With LDA, we obtain for Pb$_2$HfSnO$_6$ (space group P4/mmm) a D$_{calc}$ of 10.06 g/cc, an average nearest-neighbor distance ⟨d$_{NN}$⟩ of 2.183 Å, a lattice parameter a of 4.067 Å, a cell length c of 8.055 Å and a mean distance d$_{avg}$ of the 6 nearest atoms from the Sn site of 2.019 Å. With r²SCAN, we obtain for Sr6VMn3O14 (space group Amm2) a net magnetic moment μ of 0.13 μB per atom. With PBE, we obtain for GaBiO$_4$ (space group P3$_1$21) (-1.5% biaxial strain parallel to (0001)) (remark: doubtful) a directional harmonic mean hole mass ⟨1/m$_h$*⟩⁻¹ of 4.837 m0. With PET-MAD-S 1.6 (machine-learned potential), we obtain for TiTaSi$_2$ (space group Pmm2) a volume of 15.2 Å³ per atom. Calculations on Sn8C7Ge (space group P3m1) (-0.8% biaxial strain in the (0001) plane) with LDA yield a DOS near E$_F$ (about ±0.4 eV) of 0.159 states/eV per atom. With PET-OMat-S (machine-learned potential), we obtain for Nb$_5$C$_6$ (space group P6$_3$/mcm) a frequency of the lowest Γ-point optical mode (negative values denote imaginary frequencies) of 118.0 cm⁻¹. With PBE0@PBE, we obtain for W3MoSe4Te4 (space group Pmm2) (+2% uniaxial strain along [001]) (remark: doubtful: the step to a band edge, which was taken from another method's bands, may not hold here) a calculated bandgap of 1.69 eV. With r²SCAN, we obtain for A-type Eu2O3 (space group P-3m1) a volume of 14.3 Å³ per atom. As measured, Eu2O3 (Ia-3) has a volume of 16.05 Å³/atom (diffraction). With HSE06@PBE, we obtain for a sheet of HfNBr an E$_{vac}$ − E$_{CBM}$ of 3.53 eV. Calculations on LiAgMnO$_2$ (space group C2/c) with PBE+U yield a lattice parameter a of 7.385 Å, a lattice parameter b of 9.291 Å, a cell length c of 5.105 Å and a cell angle beta (conventional cell) of 133.0 °. Calculations on beta-SiC (-1.2% uniaxial strain parallel to [001]) with EDIP (force field) (remark: without LO-TO splitting) yield an ω$_{max}$(Γ) of 1109 cm⁻¹. As measured, unstrained SiC (3C (zinc blende), F-43m) has a highest zone-centre phonon of 797.5 cm⁻¹ (292 K, FTIR reflectance). Calculations on Al$_2$SiO$_5$ (space group C2/c) with PBE+D3 (remark: doubtful: it includes the strain energy of another functional's geometry) yield a total energy with respect to the P$\bar{1}$ structure of 65.75 meV/atom. Calculations on Pb2HgI6 (space group P3m1) with LDA yield a directional harmonic mean hole mass ⟨1/m$_h$*⟩⁻¹ of 0.946 m0. Calculations on WMoN2 (space group P3m1) (+1.5% uniaxial strain along [0001]) with PBE yield a DOS near E$_F$ (about ±0.2 eV) of 0.683 states/eV per atom, a strain-induced change in total energy of 3.486 meV/atom and a uniaxial stress (tension positive) of 6.552 GPa. With PBEsol, we obtain for Zr$_2$SnO$_3$ (space group P$\bar{6}$m2) a volume of 13.9 Å³ per atom. With HSE03, we obtain for RbGe₂AsBr₂ (space group No. 187) (remark: doubtful: the step to a band edge, which was taken from another method's bands, may not hold here) a calculated bandgap of 0.00 eV. Calculations on PdNiGe$_2$ (space group Pmn2$_1$) with LAK yield a volume of 15.6 Å³ per atom. Calculations on shandite-type Co$_3$Sn$_2$S$_2$ (-1% biaxial strain parallel to (11$\bar{2}$0)) with PET-OMat-S (machine-learned potential) yield a volume of 15.6 Å³ per atom. In the lab, unstrained Co3Sn2S2 (R-3m) shows a volume of 15.54 Å³/atom (diffraction). Calculations on Al$_2$NP (space group P3m1) (+2% biaxial strain parallel to (0001)) with r²SCAN (remark: doubtful: the gap is so narrow that the bands may be crossed or inverted) yield a calculated minimum vertical band gap of 0.116 eV. With MACE-MPA-0 (machine-learned potential), we obtain for Cr$_3$SnO$_8$ (space group C2/m) (under biaxial strain of +2.25% in the (001) plane, other dimensions fixed) a strain-induced change in total energy of 12.87 meV/atom and an average in-plane normal stress (+ tensile, − compressive) of 8.094 GPa. Calculations on ordered W$_{0.5}$Mo$_{0.5}$STe (space group Cm) (+0.75% biaxial strain parallel to (100)) with LDA yield a volume of 21.2 Å³ per atom. With PBEsol, we obtain for B2 MnPd (space group Pm-3m) (remark: not the ground state; doubtful) a Fermi-surface average of v$_F$ of 4.976 10⁵ m/s. Calculations on La$_2$MnFeO$_6$ (space group P4/mmm) with PBE yield a DOS near E$_F$ (about ±0.2 eV) of 0.310 states/eV per atom, a degree of spin polarisation around E$_F$ of -42.88 % and a maximum site-projected spin moment of 3.239 Bohr magnetons. With PBE, we obtain for ordered Mg$_{0.5}$Cd$_{0.25}$Zn$_{0.25}$S (space group P4mm) (remark: without LO-TO splitting) an ω$_{max}$(Γ) of 301 cm⁻¹. With WC, we obtain for HfMoCo$_2$Si$_2$ (space group Pmc2$_1$) (+0.75% biaxial strain parallel to (001)) a calculated bandgap of 0.00 eV. Calculations on ordered Mg$_{0.5}$Cd$_{0.5}$Sn$_{0.5}$Ge$_{0.5}$O$_3$ (space group R3) (+1.5% biaxial strain parallel to (0001)) with GLLB-SC yield a directional harmonic mean hole mass ⟨1/m$_h$*⟩⁻¹ of 2.214 m0. Calculations on Si2GeSn (space group P-4m2) (-1.2% biaxial strain in the (001) plane) with LDA yield a frequency of the lowest Γ-point optical mode (negative values denote imaginary frequencies) of 69.96 cm⁻¹. With PBEsol, we obtain for Ag$_3$SBr (space group R32) a frequency of the lowest Γ-point optical mode (negative values denote imaginary frequencies) of -48.66 cm⁻¹. With PBEsol, we obtain for ordered Hf$_{0.5}$Ti$_{0.5}$Si$_2$ (space group Amm2) a formation energy from the elements of -0.67 eV per atom. With PBE, we obtain for LaCeBr$_6$ (space group P$\bar{6}$) (+2% uniaxial strain parallel to [11$\bar{2}$0]) a net magnetic moment μ of 0.12 μB per atom. With PET-OMat-S (machine-learned potential), we obtain for BiSbSe$_4$ (space group Cmcm) a frequency of the lowest Γ-point optical mode (negative values denote imaginary frequencies) of -41.62 cm⁻¹. With PBEsol, we obtain for a sheet of Pt3TeSSe4 (+0.8% uniaxial strain along a shortest lattice vector) an in-plane transverse strain of -0.217 %.